* awaruite (FeNi3): r2SCAN+DMFT at 600 K with a fixed double counting, paramagnetic, from the conductivity under 0.5 eV plasma energy of the conductivity under 0.5 eV by DMFT 5.14 eV
* Bi6TaO12 (R-3): r2SCAN+rVV10 width of the clear window above the lowest plasmon 0.00 eV, width of the hyperbolic range of photon energy 0.24 eV, chroma C* 4, lightness L* 48, redness a* -2, yellowness b* -4
* monoclinic BiO5RbSr2 (P2_1/c): r2SCAN+rVV10 calculated band gap 2.09 eV
* monoclinic GdMoO5(102) slab (P2_1/c): r²SCAN (remark: perhaps lowered by a distortion) surface energy 0.54 J/m2
* UCoNi (Imma): r²SCAN shear modulus 59 GPa, Young's modulus 156 GPa
* orthorhombic GaS6Y3(221) slab (Cmc2_1): r2SCAN+rVV10 surface energy 0.74 J/m2
* cubic AgBC4N4 (P-43m): r²SCAN density 1.95 g/cm³, energy above competing phases 585 meV/atom, cohesive energy 5.56 eV/atom; vs measured: density 1.964 g/cm³ (cubic, X-ray density)
* chalcopyrite CuAlS2 (I-42d): HSE calculated band gap 3.15 eV; vs measured: band gap 3.4 eV
* MgHg4S5 (I-4): r²SCAN electron-phonon coupling λ with 0.1 holes per atom in r2SCAN 0.28, logarithmic mean energy of the phonons that couple with 0.1 holes per atom in r2SCAN 6.8 meV, superconducting temperature by anisotropic theory with 0.1 holes per atom in r2SCAN 0.0 K, superconducting temperature with 0.1 holes per atom in r2SCAN 0.0 K
* tetragonal BaNi2P2(001) slab (I4/mmm), no spin: r²SCAN work function 1.55 eV
* CuNbO3 (C2/m): r2SCANh volume 13.7 Å³/atom; vs measured: volume 13.54 Å³/atom (diffraction)
* SrAuIn3 (I4mm): r²SCAN net moment 0.00 μB/atom
* tetragonal Bi8Cu3La4 (P-4m2): r²SCAN energy of formation -0.68 eV/atom
* chalcopyrite CuGaTe2 (I-42d): strained cells' levels (r2SCAN, without spin-orbit coupling) holes' deformation potential 2.4 eV
* rhombohedral KS2Sm (R-3m): a model fitted to full electron-phonon transport (PBEsol, on bands fitted to HSE06's) (remark: not converged) best power factor with electrons, as a mean over directions, by a model fitted to full matrix elements 6.0 μW/(cm K²)
* monoclinic Mg2PtSi2 (C2/m): r²SCAN energy of formation -0.53 eV/atom